DFT results

Crystal, Space group, Case, expt., Method, Remark, Result
AgLaPbSeTe2, "Cmcm, no. 63", -, -, DFT (LDA), doubtful: it includes the strain energy of another functional's geometry, E_form -0.8 eV/atom
AlGa3P2Sb2, "R3m, no. 160", -1.2% strain applied along the [11-20] axis, -, DFT-HSE06, -, calculated Eg^dir 0.188 eV
Bi2PSbY4, "P2/m, no. 10", -, -, HISS, -, V/N 29 Å^3/atom
BaGe2Mg2, "I4/mmm, no. 139", -, volume 24.71 Å³/atom (diffraction), DFT-HSE06, -, V/N 25 Å^3/atom
Sr2ZrPbO6, Pm, -, -, DFT-PBEsol, -, frequency of the lowest Γ-point optical mode (negative values denote imaginary frequencies) 51.40 cm-1
BaAuAs2, Cmcm, -, -, DFT-PBEsol, -, E_form -0.7 eV/atom
CrNbO6Sr2, "C2/m, no. 12", at 2 GPa, -, DFT-r2SCAN, not the ground state; without LO-TO splitting, highest optical phonon frequency at Γ 840 cm-1
Pd2ScTi, "P4/mmm, no. 123", -, -, PET-OMat-S (machine-learned potential), -, E_form -0.7 eV/atom